Simulation summary

GGA-PBEsol run on A-type scandium oxide finished: lattice constant a = 3.352 Å, lattice constant c = 5.536 Å
r²SCAN run on trigonal CdZn2Te3 in P3m1, #156, neutral Zn on the Cd site, vs. pure elements, 24 atoms/cell finished: formation energy = -0.09 eV
PBE+D3(BJ) run on trigonal TaMoS3Te in P3m1, #156, vanadium on the Ta site, site fraction 1/4 finished: density of states within about 0.4 eV of the Fermi level = 0.377 states/eV per atom, spin polarisation near the Fermi level = -9.34 %, net spin moment of the cell = 1.339 μB, largest spin moment on one atom = 0.790 μB
GGA-PBE run on monoclinic Sn5S2Se3 in C2/m, #12, As on the S site, site fraction 1/6 finished: substitution energy = 0.99 eV
MACE-MPA-0 (machine-learned potential) run on tetragonal potassium tetrachloropalladate(II) (K2PdCl4) in P4/mmm, #123, neutral Pd-site vacancy, vs. pure elements, 28 atoms/cell finished: formation energy = 2.79 eV
GGA-PBEsol run on trigonal magnesium silicon arsenide (MgSiAs2) in P3m1, #156, (11-20) face, 6.0 Å thin film finished: work function = 5.13 eV
GGA-PBEsol run on rhombohedral HfZr in R-3m, #166, (10-10) face, 4.5 Å thin film finished: density of states within about 0.2 eV of the Fermi level = 1.690 states/eV per atom
r²SCAN+D3(BJ)-ATM run on rhombohedral MgZnGe2O6 in R3, #146, N on the O site (3-fold site), site fraction 1/24 finished: net spin moment of the cell = 1 μB, largest spin moment on one atom = 0.603 μB
GGA-PBEsol run on InTe, (110) film, about 11 Å thick, with Ge for the outermost In finished: work function = 4.46 eV
r²SCAN+D3(BJ) run on orthorhombic Li2VAlO4 in Pmmn, #59, (100) face, 8.1 Å thin film (remark: doubtful: it includes the strain energy of another functional's geometry) finished: surface energy = 0.97 J/m²
GGA-PBE run on lanthanum (La), (0001)-oriented slab, roughly 9 Å in thickness, outermost La sites occupied by Ca finished: work function = 2.84 eV
GGA-PBE run on alpha-quartz silica, (0001) face, 9.2 Å thin film finished: ionization energy = 8.37 eV; vs measured: SiO2 (amorphous): ionisation energy 9.4 eV
PET-OMat-S (machine-learned potential) run on ZrNiSi2 in Pmn21 finished: formation energy = -0.63 eV per atom
WC run on Nb3SnS8, 2D form finished: work function = 5.53 eV
GGA-PBE run on monoclinic GeSiO4 in P21, #4 finished: formation energy = -2.09 eV per atom
PET-OMat-S (machine-learned potential) run on monoclinic PdNi5 in C2/m, #12 finished: formation energy = 0.04 eV per atom
PET-OMat-S (machine-learned potential) run on lonsdaleite-type tin finished: volume = 36.8 Å³ per atom; vs measured: Sn (I41/amd): volume 27.06 Å³/atom (298 K, diffraction)
rev-vdW-DF2 run on orthorhombic RuIr in Pmmn, #59, (001) face, 4.7 Å thin film (remark: doubtful: it includes the strain energy of another functional's geometry) finished: surface energy = 4.06 J/m²
GGA-PBEsol run on K3Na2Cl5 in Immm, (010) surface, 6.1 Å film finished: surface energy = 0.12 J/m²
SCAN run on hexagonal TiCrB4 in P6/mmm, #191 finished: density of states within about 0.4 eV of the Fermi level = 0.316 states/eV per atom, spin polarisation near the Fermi level = 59.57 %, largest spin moment on one atom = 2.304 μB
LDA run on rock-salt ScN in Fm-3m, C substituting for N, 1 in 16 (remark: doubtful) finished: density of states within about 0.4 eV of the Fermi level = 0.129 states/eV per atom
GGA-PBE run on Ti2PBr in P-6m2 finished: lowest optical phonon at the zone centre (negative if imaginary) = 145.6 cm⁻¹
B3LYP run on tetragonal Cs2TiBrICl4 in I4mm, #107, (100) face, 7.4 Å thin film finished: computed band gap = 3.02 eV
LDA run on germanane (germanium monohydride) in P-3m1, #164, 2D form, 3-layer-thick film finished: electron effective mass = 0.05 electron masses
PET-OMat-S (machine-learned potential) run on hexagonal KZnAs in P63/mmc, #194, neutral As on the Zn site, vs. pure elements, 24 atoms/cell finished: formation energy = 1.16 eV
GGA-PBE run on tetragonal zirconia, (100) face, 9.0 Å thin film finished: ionization energy = 4.90 eV
SevenNet-0 (machine-learned potential) run on Ruddlesden–Popper KLaTiO4 finished: volume = 14.6 Å³ per atom; vs measured: volume 14.20 Å³/atom (298 K, diffraction)
GGA-PBE run on trigonal PbSiGe2 in P3m1, #156, (11-20) face, 10.6 Å thin film finished: surface energy = 0.56 J/m²
PET-MAD-S 1.6 (machine-learned potential) run on rhombohedral SnGe4STe4 in R3m, #160 (remark: without LO-TO splitting) finished: highest zone-center phonon = 234 cm⁻¹
GGA-PBE run on Sn4As3 in R-3m, (10-11) surface, 3.5 Å film finished: computed band gap = 0.00 eV; vs measured: bulk Sn4As3 (laitakarite type, R-3m): band gap 0 eV (a metal, no gap)
r²SCAN+rVV10 run on BiTeI in P3m1, sheet, 1 layer finished: formation energy = -0.46 eV per atom
LDA run on cubic lanthanum ferrite (LaFeO3) in Pm-3m, #221 finished: volume = 10.6 Å³ per atom; vs measured: LaFeO3 (Pnma): volume 12.14 Å³/atom (275 K, diffraction)